Computed values

WC run on orthorhombic VZn₂Ge₂ (Imm2) finished: magnetic moment = 0.34 μB per atom
PBE+D3(BJ) run on orthorhombic HgCd₃S₂Se₂ (Pmm2) finished: lowest optical phonon at the zone centre (negative if imaginary) = 24.24 cm⁻¹
rigid-ion Morse (force field) run on cubic barium titanate, +2% uniaxial strain along [001] finished: volume = 12.9 Å³ per atom; vs observed: unstrained BaTiO3 (Pm-3m): volume 13.61 Å³/atom (diffraction)
revPBE run on monoclinic V₂NbHfSe₈ (P2/m) (remark: doubtful: it includes the strain energy of another functional's geometry) finished: formation energy = -0.62 eV per atom
PET-MAD-S 1.6 (machine-learned potential) run on Mg3Cu5 (C222), +1% uniaxial strain along [001] finished: energy relative to the unstrained cell = 0.420 meV/atom, uniaxial stress, positive in tension = 0.946 GPa
r2SCAN meta-GGA run on orthorhombic In₃PdNi₂ (Cmmm), at 3 GPa finished: volume = 17.8 Å³ per atom
LAK run on SnGePb4 (P3m1) finished: density of states within about 0.2 eV of the Fermi level = 0.235 states/eV per atom
PET-MAD-S 1.6 (machine-learned potential) run on C15 NaAu₂ finished: longitudinal speed of sound in a polycrystal = 3.128 km/s, transverse speed of sound in a polycrystal = 1.557 km/s, elastic Debye temperature = 190.7 K
TASK run on hexagonal B₂NP (P6̄m2) finished: calculated band gap = 0.19 eV
MACE-MPA-0 (machine-learned potential) run on cubic Pt₆PbCaO₈ (Pm3̄) (remark: without LO-TO splitting) finished: highest zone-center phonon = 497 cm⁻¹
optB88-vdW run on rocksalt titanium nitride (Fm3̄m) finished: volume = 9.6 Å³ per atom; vs observed: volume 9.51 Å³/atom (diffraction)
Stillinger-Weber (force field) run on Cd2Zn3S3Se2 (R3m) finished: elastic constant C44 = 28.38 GPa
MACE-MPA-0 (machine-learned potential) run on monoclinic Cd₄SbB₃O₁₀ (Cm) finished: bulk modulus = 78 GPa
optB88-vdW run on monoclinic Ge₄S₃Se₅ (C2) finished: calculated smallest direct gap = 1.673 eV
GFN1-xTB (tight binding) run on wurtzite aluminum phosphide (P6₃mc) finished: shear modulus (Hill average) = 36.95 GPa, Young's modulus (Hill average) = 93.94 GPa, elastic constant C11 = 122.4 GPa, elastic constant C12 = 48.04 GPa, elastic constant C13 = 33.60 GPa, elastic constant C33 = 140.3 GPa
PET-OMat-S (machine-learned potential) run on monoclinic Ni₃PtGe₂Si₂ (Pm) (remark: without LO-TO splitting) finished: highest zone-center phonon = 352 cm⁻¹